First-principles data

When As2CdPb [P-4m2, no. 115] (in the unit cell of CdSnAs2) is calculated with r²SCAN, the mean nearest-neighbour distance is 2.620 Å and the Pb-site bond length averaged over the 4 nearest neighbours is 2.688 Å.
We ran r2SCAN+D3(BJ) on Ca2In2Se5 [P-3m1, no. 164] and found that its orientationally averaged effective hole mass (harmonic average) is 0.552 m₀.
We ran r2SCAN+rVV10 on PbS4Te2Zn5 [Cm, no. 8] and found that its orientationally averaged effective hole mass (harmonic average) is 0.545 m₀.
We ran SevenNet-0+D3(BJ) (machine-learned potential) on CCl6Ga4O [R3m, no. 160] and found that its frequency of the lowest Γ-point optical mode (negative values denote imaginary frequencies) is -64.49 cm^-1.
When STeW [P-3m1, no. 164] is calculated with LDA, the average volume per atom is 20.5 Å³/atom.
We ran HSE on Cu2S2SnTe2Zn [Fmm2, no. 42] (4 GPa) and found that its average volume per atom is 22.9 Å³/atom.
When 1T-HfSe2 [P-3m1] (-2.4% uniaxial strain along [11-20]) is calculated with HSE06+D3(BJ), the theoretical smallest direct gap is 1.756 eV, the total energy per atom referenced to zero strain is 5.797 meV atom⁻¹ and the uniaxial tensile stress (negative in compression) is -3.301 GPa. Experiment gives unstrained HfSe2 (1T, P-3m1) a smallest direct gap of 2.02 eV (reflectivity).
When Al3CuLa2 [P3m1, no. 156] is calculated with SG4, the formation enthalpy is -0.35 eV per atom.
When CeGa3Ir [Fmm2, no. 42] is calculated with OFR2, the average volume per atom is 18.5 Å³/atom.
We ran LDA on AlAsGa3N3 [P3m1, no. 156] (+3.6% shear, axes [1-100] and [11-20]) (remark: doubtful) and found that its total energy per atom referenced to zero strain is 4.666 meV atom⁻¹.
When Mo2NiSi2 [P4/mbm, no. 127] is calculated with GGA-PBEsol (remark: doubtful), the phonon-limited in-plane resistivity ρab at 300 K is 108.2 μΩ-cm, the ρc (phonon-limited, 300 K) is 64.41 μΩ-cm, the electron-phonon interaction constant lambda is 0.342 and the mean free path of electrons at 300 K is 3.151 nm.
We ran GGA-PBEsol on Al3N4Sc [Pm, no. 6] and found that its theoretical bandgap energy is 3.53 eV.
When Ca3ZnAg2 [P4/mmm] is calculated with MS2, the average volume per atom is 24.8 Å³/atom.
When Au2Bi2CsK3 [Pm, no. 6] is calculated with r²SCAN, the ρ_calc is 5.810 g/cm³, the mean nearest-neighbour distance is 3.153 Å, the a-axis length is 6.459 Å, the lattice parameter b is 6.958 Å, the c lattice constant is 7.161 Å and the ∠(a, c) of the conventional cell is 109.4 deg.
We ran vdW-DF-cx on Sr2Mo4SiGe3C2 [I4mm] and found that its average DOS within approximately ±0.4 eV of the Fermi level is 0.493 states/eV per atom.
We ran mTASK on ZnHgWO4 [Cc] and found that its theoretical bandgap energy is 3.09 eV.
When HgPb3S2Se2 [Pmm2, no. 25] is calculated with BEEF-vdW, the frequency of the lowest Γ-point optical mode (negative values denote imaginary frequencies) is -45.45 cm^-1.
We ran HSE on GaNV3 [Cmcm, no. 63] and found that its formation enthalpy is -0.76 eV per atom.
When BiCa2Cd2K4Sb3 [Fmm2, no. 42] is calculated with LDA, the formation enthalpy is -0.67 eV per atom.
We ran rVV10 on Kr [Pm-3n] and found that its average volume per atom is 44.6 Å³/atom.
When SSe2Zn3 [Cc, no. 9] is calculated with N12-SX, the theoretical bandgap energy is 2.80 eV.
We ran GGA-PBEsol on Au3Ca2 [P-3m1, no. 164] and found that its average volume per atom is 24.2 Å³/atom.
When B2NP [P3m1, no. 156] (biaxially strained by +3% in the (10-10) plane, cell otherwise fixed) is calculated with optB88-vdW, the theoretical bandgap energy is 0.58 eV.
We ran PET-OMAD-S (machine-learned potential) on Ag3NaSe4Sn [P-43m, no. 215] (remark: without LO-TO splitting) and found that its maximum zone-center phonon frequency (no LO-TO splitting) is 228 cm^-1.